r2SCAN predicts that the (110) surface plane of BaZrWN4 (#11) (8.0 Å film) (remark: doubtful: the cells may differ in a second way, such as a distortion that only some of them made, so their differences needn't come from the stated change) has an E_vac − E_VBM of 3.78 eV.
r2SCAN predicts that Y2MnSe2S2 (Imma) has a max. atomic spin moment m_s of 4.378 Bohr magnetons.
optB88-vdW gives the (010) surface plane of Ag2TeS2Se (#36) (4.2 Å film) (remark: doubtful: it includes the strain energy of another functional's geometry) a surface energy of 0.27 J m-2.
TM predicts that the point defect Na_{Pt} in PtIn2 (#225) (1 in 8) (remark: doubtful: it includes the strain energy of another functional's geometry) has a substitution energy E_sub of 2.66 eV.
vdW-DF-cx predicts that the point defect H_{i}^0 in CdZn7S7Se (#6) (32-atom cell, from the pure elements) (remark: doubtful: it includes the strain energy of another functional's geometry) has an E_f of 2.08 eV.
rev-vdW-DF2 predicts that W3SeS4Te (#8) (remark: doubtful) has a m_e* of 0.52 m_0.
PBEsol+DMFT gives the point defect Mn_{Ru} in NaSr3RuO6 (#167) (1 in 4) (remark: not the ground state) a largest long-lived d-shell local moment in the paramagnetic state of 3.001 Bohr magnetons and a largest instantaneous d-shell magnetic moment of 3.224 Bohr magnetons.
Measurements on Cs2NaBiCl6 (Fm-3m) find an optical gap of 3.1 eV (powder, diffuse reflectance). HISS gives double perovskite cesium sodium bismuth chloride a calculated maximum gap around the Fermi energy of 5.102 eV and a calculated E_LUMO − E_HOMO of 5.102 eV.
r2SCAN predicts that the point defect V_{W}^0 in WGa4 (#229) (40-atom cell) has an average outward breathing displacement of the defect's nearest neighbours of -0.083 Å and a maximum atomic displacement in the host lattice of 0.083 Å.
HSEsol gives the point defect As_{P}^0 (site 3 of 4) in Ga6P4AsSb (#156) (36-atom cell) a calculated maximum gap around the Fermi energy of 0.548 eV and a calculated E_LUMO − E_HOMO of 0.548 eV.
r2SCAN gives the (100) surface plane of Zr2PdAl2 (#127) (16.2 Å film) a workfunction of 3.46 eV.
SOGGA11-X predicts that CdHgSSe (Cm) has a calculated maximum gap around the Fermi energy of 2.474 eV and a calculated E_LUMO − E_HOMO of 2.474 eV.